Simulation summary

[PBE0+D4] BN, sheet: E_vac − E_VBM = 6.97 eV
[DFT-r2SCAN] Ti2HfCN2 (space group Imm2, No. 44), (010) surface plane, 6.5 Å thick film: work function Φ = 2.93 eV
[DFT-PBE] InAl2N3 (space group P3m1, No. 156), (11-20) surface plane, 4.9 Å thick film: mean nearest-neighbor separation = 1.882 Å, film thickness measured between the outermost atomic centers = 3.723 Å, minimum interatomic distance = 1.797 Å
[DFT-PBEsol] monoclinic zirconium(IV) oxide (space group P21/c, No. 14): lattice parameter a = 5.128 Å, lattice parameter b = 5.212 Å, unit-cell parameter c = 5.295 Å [experimental value: a = 5.145, b = 5.208 Å (monoclinic (baddeleyite), on the paper's own axes)]
[DFT-PBE] TaNi3 (space group Pmmn, No. 59), Hf dopant on a Ta site (HfTa), 1/8 substitution: lattice parameter a = 4.247 Å, lattice parameter b = 5.132 Å, unit-cell parameter c = 4.572 Å, average distance from the impurity site to the 12 nearest atoms = 2.648 Å, per-atom volume change ΔV/V_0 = 0.677 %
[DFT-PBE] cubic lutetium dihydride, (110) surface plane, 5.3 Å thick film: near-Fermi-level density of states (DOS, window half-width ≈ 0.2 eV) = 0.308 states/eV per atom
[DFT-PBEsol] lanthanum aluminium oxide (space group Cmcm, No. 63), neutral vacant Al site (VAl) (site 2 of 2), periodic cell with 30 atoms: mean radial shift ⟨Δr⟩ of the defect's first neighbours (negative if inward) = 0.085 Å, largest displacement of a host atom = 0.254 Å
[DFT-PBEsol] YAuSn (space group P63mc, No. 186), neutral vacant Au site (VAu), 36-atom simulation cell, with respect to the elemental phases: formation energy E_f = 1.70 eV
[DFT-PBE] tetragonal lanthanum orthoniobate: lattice parameter a = 5.432 Å, unit-cell parameter c = 11.74 Å
[PBE+SOC] MgAg2 (space group Immm, No. 71), (001) surface plane, 17.7 Å thick film (remark: doubtful: it includes the strain energy of another functional's geometry): surface formation energy = 1.12 J/m²
[r2SCAN+rVV10] ZrGa3 (space group I4/mmm, No. 139), (100) surface plane, 9.7 Å thick film (remark: doubtful: it includes the strain energy of another functional's geometry): surface formation energy = 1.84 J/m²
[HSE06@PBE] ordered Ge0.75Si0.25 (space group R3m, No. 160), (11-20) surface plane, 5.9 Å layer with hydrogen surface passivation: EA = 2.87 eV
[HSE06@PBE] InGaS2 (space group R3m), sheet, 1 layer: calculated E_g^dir = 2.939 eV
[DFT-PBE] VCoSi (space group Pnma, No. 62): volume = 12.1 Å3/atom [experimental value: volume 12.23 Å³/atom (293 K, diffraction)]
[PBE+D3(BJ)] CaCdBr4 (space group C2/m, No. 12): calculated bandgap energy = 3.06 eV
[vdW-DF-cx] dibismuth tritelluride (space group R-3m, No. 166), sheet, 1 layer thick: calculated E_g^dir = 1.354 eV [experimental value: bulk Bi2Te3 (R-3m): smallest direct gap 0.18 eV]
[DFT-PBEsol] Mg5HgSTeSe4 (space group Cm, No. 8): conduction-band effective mass = 0.16 m0
[DFT-PBE] Ga2NP (space group P3m1), C substituting for N, 1 in 9: energy of substitution = 1.26 eV
[DFT-PBE] PtPdS4, sheet: E_vac − E_VBM = 6.28 eV
[DFT-PBEsol] MgIn (space group R-3m, No. 166): bulk modulus K = 46 GPa
[DFT-r2SCAN] CrB-type tungsten monoboride, (001) surface plane, 7.8 Å thick film (remark: doubtful: it includes the strain energy of another functional's geometry): surface formation energy = 3.56 J/m²
[DFT (LDA)] Ga3P2As (space group I-4m2, No. 119), (100) surface plane, 3.9 Å thick film: calculated bandgap energy = 1.64 eV
[DFT-PBE] B20-type manganese monogermanide, (001) surface plane, 4.8 Å thick film: work function Φ = 4.52 eV
[PBE+D3(BJ)] ordered WS1.75Se0.25 (space group P3m1, No. 156), Fe dopant on a W site (FeW) (site 1 of 4), 1/16 substitution: lattice parameter a = 3.170 Å, unit-cell parameter c = 24.38 Å, average distance from the impurity site to the 6 nearest atoms = 2.336 Å, per-atom volume change ΔV/V_0 = -0.229 %